First-principles data

Formula & Symmetry & Case & experimental value & Functional & Remark & Result \\
\hline
scandium indium oxide (ScInO$_{3}$) & No. 161 & Ti$_\text{In}$, site fraction 1/8 & - & DFT (PBE) & doubtful: it includes the strain energy of another functional's geometry & substitution energy -3.27 eV \\
hafnium platinum sulfide (HfPtS$_{4}$) & - & ultrathin sheet & - & hybrid DFT (HSE06) & - & calculated bandgap energy 1.69 eV \\
InGaPSb & No. 160 & (11$\bar{2}$0) facet, film thickness 4.2 Å & - & DFT (PBEsol) & - & calculated minimum direct band gap 1.586 eV \\
magnesium chromium oxide (MgCr$_{2}$O$_{4}$) & No. 141 & - & MgCr2O4 (Fd-3m): band gap 3.1 eV (nanostructure) & rSCAN & - & calculated largest energy gap near the Fermi level 2.397 eV; calculated E$_{gap}$ (HOMO-LUMO) 2.397 eV \\
Sn2GeTeSe5 & - & sheet & - & DFT (LDA) & - & E$_{f}$ -0.14 eV per atom \\
Al$_{2}$GaInN$_{4}$ & I-4, no. 82 & Sn-for-Al substitution (Sn$_{Al}$) (site 2 of 2), substitution level 1/8 & - & DFT (PBE) & - & a-axis length 4.661 Å; length of lattice vector c 9.219 Å; doped-site bond distance d$_{avg}$, averaged over the 4 nearest neighbours 2.111 Å; volumetric strain based on volume per atom 3.442 % \\
tin silicide (SnSi$_{5}$) & No. 156 & (11$\bar{2}$0) facet, H-terminated 4.0 Å slab & - & DFT (PBEsol) & - & E$_{vac}$ − E$_{VBM}$ 5.08 eV \\
YN & P63/mmc & neutral Y vacancy, 48-atom cell, N-rich & - & AM05 & doubtful: it includes the strain energy of another functional's geometry & E$_{form}$ 5.53 eV \\
Co2GeSi & P21 & (100) surface, 17.9 Å film & - & PET-OMat-S (machine-learned potential) & - & surface energy 1.39 J/m² \\
Ge3Si3N8 & Pm & neutral Si vacancy (site 1 of 3), 28-atom cell & - & DFT (PBEsol) & - & total spin moment m$_{s}$ of the cell 4 μ_B \\
Ga & R-3m & (0001) surface, 18.4 Å film & - & rev-vdW-DF2 & - & mean density of states in a window of roughly ±0.2 eV centred on E$_{F}$ 0.410 states/eV per atom \\
ε-Ti2N & P42/mnm & (100) surface, 5.0 Å film & - & DFT (LDA) & doubtful: it includes the strain energy of another functional's geometry & surface energy 3.28 J/m² \\